DFT results

| formula | symmetry | system | experiment | functional | remark | result |
|---|---|---|---|---|---|---|
| Ta2Co6B(111) | Fm-3m, #225 | 4.2 Å thick layer | - | PBEsol+SOC | - | magnetic moment 0.3 Bohr magnetons per atom |
| Zr3C2Sn | P63/mmc | Sc substituting for Zr (3-fold site), 1 in 18 | - | HISS | - | DOS within ~0.4 eV of E_F 0.204 states/eV per atom |
| La4YSe5 | I4/mmm | P substituting for Se (next to 6 La), 1 in 25 | - | mBEEF | doubtful: it includes the strain energy of another functional's geometry | substitution energy 0.2 eV |
| TlNiGaF6(11-20) | P312, #149 | 5.2 Å thick layer | - | r²SCAN | - | maximum site-projected spin moment 1.711 μ_B |
| Rb2NaHgF6 | I4/m | Cs substituting for Rb, 10% Cs | - | GGA-PBEsol | doubtful: the average over energy may be far from the value at the Fermi level itself, and can even change the other way | DOS within ~0.4 eV of E_F 0.506 states/eV per atom |
| Hf5AlSn2 | C2/c, #15 | Sc atom occupying a Hf lattice site (15-fold site), site fraction 1/20 | - | rev-vdW-DF2 | doubtful: it includes the strain energy of another functional's geometry | substitution energy -0.2 eV |
| Fe3Co | Cmmm | neutral Co vacancy, 32-atom cell, Co-rich | - | GGA-PBEsol | - | energy of formation 2.2 eV |
| Al | P4132 | Zn substituting for Al (site 1 of 2), 1 in 40 | - | r2SCAN+D3(BJ)-ATM | - | substitution energy 0.1 eV |
| ordered BaSe0.75Te0.25 | Pmmm, #47 | - | - | MACE-MPA-0 (machine-learned potential) | - | formation energy -2.0 eV per atom |
| Sr3NiPbO6 | R-3c, #167 | - | - | PBEsol+DMFT | - | largest long-lived d-shell local moment in the paramagnetic state 1.864 μ_B; largest instantaneous d-shell magnetic moment 1.904 μ_B |
| AgCu8In3 | P3m1, #156 | neutral vacancy on the Cu sublattice (site 2 of 4), 36-atom simulation cell, with respect to the elemental phases | - | GGA-PBEsol | - | energy of formation 0.6 eV |
| cubic MgO2 | - | In atom occupying a Mg lattice site, 25% In doping | - | r²SCAN | - | cell parameter a 4.961 angstrom; average bond length at the dopant site (6 nearest neighbors) 2.173 angstrom; relative change in volume per atom 7.929 % |
| HfTaNb2Ni4Si8 | I4mm, #107 | - | - | GGA-PBEsol | - | magnetic moment 0.0 Bohr magnetons per atom |
| NbOBr2 | P-1, #2 | freestanding sheet, 2-layer-thick film | - | r2SCAN+D3(BJ) | - | energy of cleavage 0.2 J/m2 |
| V6GeSb | Pm-3, #200 | Si atom occupying a Ge lattice site, site fraction 1/4 | - | r2SCAN-L | doubtful: it includes the strain energy of another functional's geometry | substitution energy -0.4 eV |
| Ba3SrTa2O9 | P63/m | neutral Ba vacancy (6-fold site), 30-atom cell | - | BLYP | doubtful: the moment doesn't fit the electron count, so bands are partly filled on this k-mesh | net spin magnetic moment per cell 1.676 μ_B; maximum site-projected spin moment 0.295 μ_B |
| Pd2AuAgSn4 | P-3m1 | - | - | r²SCAN | - | cell parameter a 4.191 angstrom; lattice parameter c 11.25 angstrom; density 9.627 g/cc; mean nearest-neighbour distance 2.758 angstrom; shortest interatomic contact 2.731 angstrom |
| Sr2SnO4 | P42/ncm, #138 | Ca atom occupying a Sr lattice site, site fraction 1/8 | undoped Sr2SnO4 (Cmce): optical gap 4.6 eV (roughly, at an unstated temperature, by optical absorption) | GW (G0W0 from PBEsol) | - | calculated width of the largest electronic gap close to E_F 4.646 eV; calculated HOMO-LUMO gap 4.646 eV |
| HfTe5 | Cm | sheet, 2 layers | bulk HfTe5 (Cmcm): band gap 0.01 eV (single crystal, 15 K, ARPES) | rVV10 | - | calculated minimum direct energy gap 0.311 eV |
| NbSnS2Se2 | C2/m, #12 | freestanding sheet, 2-layer-thick film | - | r²SCAN | - | workfunction 5.6 eV |
| In3B2PAs4 | Imm2 | - | - | PET-OMat-S (machine-learned potential) | - | volume 22 Å³/atom |
| CuSO4 | P21/m | - | - | rVV10 | not the ground state | magnetic moment 0.2 Bohr magnetons per atom |
| ordered Mg1.875Cd0.125Rh | Imm2, #44 | - | - | r²SCAN | - | DOS within ~0.4 eV of E_F 0.384 states/eV per atom |
| wurtzite GaAs | P63mc | Ag substituting for Ga, 1 in 18 | - | GGA-PBEsol | doubtful | substitution energy 1.8 eV |
| BaCoTe2O8(100) | C2/m, #12 | 8.5 Å thick layer | - | GGA-PBEsol | - | γ_surf 0.2 J/m2 |
| Ta2PtPd4 | C2/m | (001) surface, 12.6 Å film | - | r2SCAN+SOC | - | γ_surf 2.5 J/m2 |
| CaAuAgIn(110) | F-43m, #216 | 7.3 Å thick layer | - | optB88-vdW | - | workfunction 3.8 eV |
| Mg4AlSn | P4/mmm, #123 | neutral H interstitial, 24-atom supercell | - | r²SCAN | - | maximum atomic displacement in the host lattice 0.145 angstrom |
| orthorhombic Ti3Sn | - | - | - | PET-OMAD-S (machine-learned potential) | - | formation energy -0.3 eV per atom |
| Hf3AlN | Cmcm, #63 | Mg atom occupying a Hf lattice site (15-fold site), site fraction 1/18 | - | r²SCAN | - | DOS within ~0.4 eV of E_F 0.468 states/eV per atom |
| Y2CuO4 | Cmce | - | - | r²SCAN | - | cell parameter a 11.75 angstrom; b-axis length 5.448 angstrom; lattice parameter c 5.446 angstrom |
| NaY2AgSe4 | P2/m, #10 | neutral antisite Ag on the Se sublattice (next to 1 Ag, 2 Na and 3 Y), 32-atom supercell | - | DFT-LDA | doubtful: the moment doesn't fit the electron count, so bands are partly filled on this k-mesh | net spin magnetic moment per cell 0.548 μ_B; maximum site-projected spin moment 0.121 μ_B |